Computed values

Crystal  Space group  Case  Theory  Remark  Result  experimental value
SbNO2F6  Cmmm  -  HSE06+D3  doubtful: two programs disagree under rev-vdW-DF2  lattice parameter b 7.376 Å  a = 6.812, b = 7.352, c = 5.566 Å (150 K, X-ray diffraction, on the paper's own axes)
LiBaSbICl5  P1  -  DD-r²SCANH  -  calculated minimum vertical band gap 4.728 eV  -
PbSi9C2  P3m1  -  HSE06  -  density of states within about 0.4 eV of the Fermi energy 0.088 states/eV per atom  -
La2Au3AlSn4  P-4m2  -  LDA  -  density of states within about 0.2 eV of the Fermi energy 0.275 states/eV per atom  -
CaZn2Bi2  P-3m1  -  HSE12s  -  calculated bandgap 0.00 eV  -
Ta5V2  I4/mmm  -  PBEsol  -  volume 16.4 Å3/atom  -
Fe4Co2SiGe  P-4m2  strained +6.75% in shear between [001] and [100]  optPBE-vdW  -  density of states within about 0.2 eV of the Fermi energy 0.423 states/eV per atom; spin polarization ratio near the Fermi energy 44.07 %; largest atomic spin magnetic moment 2.641 μB  -
Mg2Hg3SSe4  R3m  -  r2SCAN  -  formation energy from the elements -0.73 eV/atom  -
TiPt2S2Se4  P3m1  at 0.5 gigapascals  r²SCAN+rVV10  -  volume 20.5 Å3/atom  -
Gd2HgPtAl8Ge4  C2/m  -  HSEsol  -  calculated bandgap 0.00 eV  -
Cs2RhI5  P4/mmm  -  WC  doubtful: it includes the strain energy of another functional's geometry  formation energy from the elements -1.22 eV/atom  -
Co2AgSn4  R-3m  -  OFR2  doubtful: it includes the strain energy of another functional's geometry  formation energy from the elements -0.03 eV/atom  -
Sr2CaBi2  Cmc21  +2% equibiaxial strain in (001)  PBEsol  -  volume 36.8 Å3/atom  -
RaSrSTe  P2/m  Pm order with 67% unlike pairs  HSE06  -  volume 37.2 Å3/atom  -
Co2AlSn2  P-3m1  -1% biaxial strain in the (10-10) plane  PET-OMAD-S (machine-learned potential)  -  volume 15.5 Å3/atom  -
LiNbIrIn  F-43m  -  vdW-DF-C09  -  calculated minimum vertical band gap 1.094 eV  -
C14H22CuN4  P-1  at 0.5 GPa  rVV10  doubtful: the cell isn't fully relaxed  wavenumber of the lowest-lying optical phonon at the Brillouin zone centre (negative if imaginary) 25.43 cm-1  -
NbCu3  Pm-3m  -  PBEsol+SOC  doubtful  net magnetic moment μ 0.24 Bohr magnetons per atom  -
FeRu7  Fm-3m  at the lattice parameters of TiRu7  r2SCAN  -  density of states within about 0.2 eV of the Fermi energy 0.981 states/eV per atom; spin polarization ratio near the Fermi energy -0.30 %; largest atomic spin magnetic moment 2.851 μB  -
N2S3O  Cc  -  r²SCAN+D3(BJ)  doubtful  formation energy from the elements 0.00 eV/atom  -
AgH2OCl  Pmma  +2% equibiaxial strain in (001)  HSE06  -  calculated bandgap 2.96 eV  -
Ti3Cr2C2N3  I4mm  at 12 GPa  PET-OMat-S (machine-learned potential)  -  volume 9.0 Å3/atom  -
HgGe2SnSe4  Cmmm  at the lattice parameters of HgGe2SnS4  LDA  -  density of states within about 0.2 eV of the Fermi energy 0.292 states/eV per atom  -
GaAl5P5As  P3m1  -  MS1  -  volume 21.1 Å3/atom  -
NiPt4Al5  P3m1  -  mBEEF  doubtful: it includes the strain energy of another functional's geometry  formation energy from the elements -0.53 eV/atom  -
RbYO2  R-3m  strained +1.12% in shear between [11-20] and [1-100]  LDA  doubtful  me* 0.55 mₑ  -
chalcopyrite silver indium diselenide  -  ε_[001] = +2.4%, uniaxial  B1WC  -  calculated minimum vertical band gap 0.867 eV; 50th-percentile optical transition energy 4.884 eV  unstrained AgInSe2 (I-42d): band gap 1.2 eV
CaGaAlSe2TeS  P1  -  PBEsol  doubtful  orientationally averaged effective hole mass (harmonic average) 1.228 mₑ  -
PtPdSb4  Fd-3m  -  PBEsol+DMFT  -  largest long-lived d-shell local moment in the paramagnetic state 0.009 μB; highest instantaneous on-site magnetic moment of the d electrons 0.733 μB; quasi-particle mass in units of the bare band mass 1.006  -
Mo2GaC  C2/m  -  MACE-MPA-0 (machine-learned potential)  -  Debye temperature from elastic constants 369.7 K  -
HfSnPtS6  P-31c  -  optB88-vdW  -  calculated minimum vertical band gap 1.426 eV  -
C6H8S4  P1  at 4 gigapascals  rVV10  -  calculated minimum vertical band gap 1.870 eV  -